According to HSE06+D3, strontium indium oxide (SrIn2O4) [R-3m, rhombohedral] has a volume of 15.7 Å3/atom. In the lab, SrIn2O4 (Pnma) shows a volume of 13.10 Å³/atom (diffraction).
According to r²SCAN, NiFeZr4As2 [Pm, monoclinic] has an electronic density of states near the Fermi level (within about 0.2 eV) of 0.712 states/eV per atom.
At the BEEF-vdW level, Fe7Si [I4/mmm] shows an electronic density of states near the Fermi level (within about 0.2 eV) of 0.854 states/eV per atom, a degree of spin polarisation around E_F of -31.49 % and a largest atomic spin magnetic moment of 2.465 Bohr magnetons.
At the GGA-PBEsol level, IrLi2CuH6 [P-3m1, trigonal] shows a m_h* (harmonic average over directions) of 0.685 m₀, a G_VRH of 15.78 GPa, a Young's modulus (Voigt–Reuss–Hill average) of 41.88 GPa, a C11 of 70.63 GPa and a C12 of 14.31 GPa.
According to r²SCAN, ordered KIn0.5Ga0.5Te2 [I-4, tetragonal] (ordered I-4 structure with 100% unlike-atom pairs) has a theoretical band gap E_g of 1.70 eV.
According to revTPSS, B2 burnt lime has an electron effective mass of 0.59 m₀. Experiment gives CaO (phase not stated) an electron mass of 0.5 m_e (700 K, Hall mobility).
At the rVV10 level, C6H8N8O8 [C2/m, monoclinic] (at 1.5 GPa) shows a theoretical minimum direct energy gap of 1.135 eV.
According to LDA, NiRh5 [Cmmm, orthorhombic] has a volume of 12.9 Å3/atom.
According to HSE, tin(IV) oxide (SnO2) [C2/m, monoclinic] has a theoretical minimum direct energy gap of 3.358 eV. Measurements on SnO2 (rutile, P42/mnm) find a band gap of 3.7 eV.
According to GGA-PBEsol, dimagnesium titanate (Mg2TiO4) [Imma, orthorhombic] (-1.6% biaxial strain parallel to (010)) has a theoretical band gap E_g of 3.36 eV.
According to r²SCAN, GaAl5P5As [Pmm2, orthorhombic] (sheared by +6.75% between the [001] and [010] axes) has a theoretical minimum direct energy gap of 1.563 eV.
At the SevenNet-l3i5 (machine-learned potential) level, Cu2EuBaSe2F2 [P4mm, tetragonal] shows a formation energy per atom of -2.01 eV/atom.
According to PET-OMat-S (machine-learned potential), InCuSnS3 [Ama2] has a volume of 21.2 Å3/atom.
At the PET-OMat-S (machine-learned potential) level, Sc3UCo6Ge2 [P3m1] (+1% biaxial strain in the (0001) plane) shows an E_strained − E_unstrained of 2.090 meV/atom and an average in-plane stress (tensile positive) of 2.321 GPa.
According to HSE, NiAgBa2Sb2 [P-6m2, hexagonal] (remark: doubtful: it includes the strain energy of another functional's geometry) has a formation energy per atom of -0.77 eV/atom.
At the r²SCAN level, CdLi2SiS2Se2 [Fmm2, orthorhombic] shows a volume of 22.1 Å3/atom.
According to DD-r2SCANH, 4H-carborundum (sheared by +1.2% between the [1-100] and [0001] axes) has a theoretical band gap E_g of 3.41 eV. In experiments on unstrained SiC (4H, P63mc), the band gap is 3.2 eV (indirect).
According to HSE, Sr3CaCd4O8 [Pm] has a theoretical minimum direct energy gap of 2.044 eV.
At the MACE-MPA-0 (machine-learned potential) level, IrScBaO6 [P312, trigonal] shows a bulk modulus B of 72 GPa.
At the r²SCAN level, Pb6Zn4Se4TeS5 [Pm] shows a formation energy per atom of -0.67 eV/atom.
According to HSE, ordered CdS0.25Te0.75 [P3m1, trigonal] has a theoretical band gap E_g of 1.11 eV.
At the GGA-PBEsol level, Ta2LaNaO6 [Fm-3m, cubic] shows a bulk modulus B of 211 GPa.
At the GGA-PBEsol level, Ti3Rh6MnFe2 [C2/m] (remark: not the ground state) shows a formation energy per atom of -0.49 eV/atom.
According to GGA-PBEsol, La2Hf2SiO9 [C2/m] has a volume of 13.4 Å3/atom.